First-principles data

| Formula | Symmetry | Case | Method | Remark | Result |
|---|---|---|---|---|---|
| Na4Lu3In(P2S6)4 | R3, No. 146 | - | r²SCAN+rVV10 | - | atomic volume 22.6 A^3/atom |
| Cs2ScInF6 | Fm-3m, No. 225 | - | DFT-r2SCAN | - | atomic volume 20.2 A^3/atom |
| BaMg2Cl6 | P-31m | - | DFT-r2SCAN | - | net spin moment 0.00 μ_B/atom |
| CaAl2O4 (monocalcium aluminate) | P21/m, No. 11 | - | an estimate of Ce³⁺'s light (PBEsol ΔSCF and a learned potential's force constants, scaled to measurement) | - | estimated E_em (Ce³⁺, 5d→4f) 3.24 eV |
| Li2LaAlO4 | I-42m, No. 121 | - | an estimate of Ce³⁺'s light (PBEsol ΔSCF and a learned potential's force constants) | - | estimated Stokes shift of the Ce³⁺ emission 0.20 eV; estimated FWHM of each of the two Ce³⁺ emission bands at 300 K 184 meV |
| Zn23GaCr7TaN32 | Cm | - | DFT-r2SCAN | - | compression modulus 168 GPa |
| Li2BeSiSe4 | Pc, No. 7 | - | DFT-r2SCAN | - | atomic volume 21.2 A^3/atom |
| NaGe28MoTe6Se24 | P1, No. 1 | - | DFT-r2SCAN | - | E_form -0.16 eV/atom |
| KBF4 (potassium fluoborate) | P213, No. 198 | - | DFT-HSE06 | - | calculated E_g^dir 10.31 eV |
| (012)-oriented ordered OsGe0.5Si0.5 surface | P21, No. 4 | - | DFT-r2SCAN | may be polar | surface energy γ 2.24 J/m^2 |
| Mg5Hg3 | P63/mcm | (11-22) surface | DFT-r2SCAN | - | surface energy γ 0.68 J/m^2 |
| Fe3Pd | P4/nmm, No. 129 | - | DFT-r2SCAN | - | E_form -0.07 eV/atom |